Calculated properties

CoC2N2S2, sheet, +2% biaxial strain in its plane
functional: GGA-PBE
net magnetic moment μ: 0.14 Bohr magnetons per atom

bcc Bi
functional: SCAN
volume per atom: 30.3 Å3/atom
experiment: Bi (R-3m): volume 35.38 Å³/atom (diffraction)

BCoN$_{2}$ (space group P$\bar{6}$m2, no. 187), lattice parameters set to FeBN$_{2}$ values
functional: LDA
remark: doubtful: it relaxed to a cell whose proportions differ from the given one's by over 8%
computed band-gap energy: 0.00 eV

BiS2 (space group C2/m)
functional: GLLB-SC
computed lowest direct band-gap energy E$_{dir}$: 2.194 eV

FeO$_{7}$Sr$_{3}$Te (space group I4mm, no. 107)
functional: CHGNet 0.3.0 (machine-learned potential)
remark: without LO-TO splitting
highest-frequency Γ mode without LO–TO splitting: 535 1/cm

CoCuO4 (space group Amm2)
functional: rev-vdW-DF2
volume per atom: 9.1 Å3/atom

MoO$_{9}$Re$_{2}$ (space group P4/mmm, no. 123), uniaxial strain ε = -1% along [110]
functional: GGA-PBE
cell parameter a: 3.793 angstrom
c: 11.41 angstrom
density: 6.192 g/cc
⟨d$_{NN}$⟩: 1.889 angstrom
shortest Re–X distance (X in the first shell): 1.871 angstrom
maximum first-shell Re–neighbour separation r$_{max}$: 1.904 angstrom

Cd$_{2}$HfO$_{6}$Sn (space group I4mm, no. 107), at 6 GPa
functional: SCAN
computed band-gap energy: 0.71 eV